Computed values

MgZrN₂ (I4₁/amd, No. 141) by r2SCANh => volume 11.4 Å³ per atom
312 MAX phase Ti₃GeC₂, spin-unpolarized by r2SCAN => volume 12.3 Å³ per atom
RbAlBr6 (P1) by r2SCAN+rVV10 => volume 34.5 Å³ per atom
AgPF₆ (Fm-3m, No. 225) by r2SCAN => volume 16.9 Å³ per atom
RbSrCl₃ (Pm-3m, No. 221) by r2SCAN => volume 36.0 Å³ per atom
BaAl2Te4 (P4/nbm) by r2SCAN+rVV10 => volume 35.0 Å³ per atom; vs measured: volume = 34.77 Å³/atom (diffraction)
LiVOF₃ (P2₁, No. 4) by r2SCAN+U => volume 11.6 Å³ per atom
NbCu2 (P6/mmm) by r2SCAN => volume 13.5 Å³ per atom
V₅Se₈ (C2/m, No. 12) by r2SCAN => volume 20.3 Å³ per atom
CaMnFeGe2 (I-4m2) by r2SCAN => volume 18.0 Å³ per atom
HfNiSi (Pnma, No. 62) by r2SCAN => volume 14.4 Å³ per atom
Ga₂AlN₃ (Cmc2₁, No. 36) by r2SCAN => volume 11.0 Å³ per atom